Calculated properties

Compound	Space group	System	Method	Remark	Result	experimental value
TaVSi4	P2	+2% biaxial strain in the (100) plane	r²SCAN	-	DOS within ~0.4 eV of E_F 0.377 states/eV per atom	-
Ru3Pt	Imm2	biaxial ε_∥ = +2.25%, (001) plane	GGA-PBE	-	DOS within ~0.2 eV of E_F 1.232 states/eV per atom; mean Fermi speed 3.555 10⁵ m/s; mean biaxial stress (tension positive) 11.55 GPa	-
rock-salt AgCl	Fm-3m	+0.75% uniaxial strain along [110]	GGA-PBEsol	-	ρ_calc 5.894 g/cm³; average nearest-neighbour interatomic distance 2.719 Å; shortest Cl nearest-neighbour distance 2.719 Å; distance from Cl to its farthest first-shell neighbor 2.725 Å; ⟨ε_⊥⟩ -0.344 %	unstrained AgCl (Fm-3m): density = 5.5 g/cm³ (specific gravity)
PbSi2N4	Cc	-	GGA-PBE	-	heat of formation -0.06 eV atom⁻¹	-
TaAs	I41md	+0.8% biaxial strain in the (001) plane	PET-OMat-S (machine-learned potential)	-	volume per atom 17.8 Å³/atom	-
HfZrSi2O8	C2/m	-	r²SCAN	-	heat of formation -3.14 eV atom⁻¹	-
RuGe	P6_3/mmc	-	HSE	-	calculated E_gap 0.00 eV	RuGe (B20 cubic, P213): band gap = 0.15 eV (ceramic, electrical resistivity)
GeSi2O6	C222	-1.5% biaxial strain in the (001) plane	GGA-PBEsol	doubtful	shortest Ge nearest-neighbour distance 1.728 Å; distance from Ge to its farthest first-shell neighbor 1.728 Å	-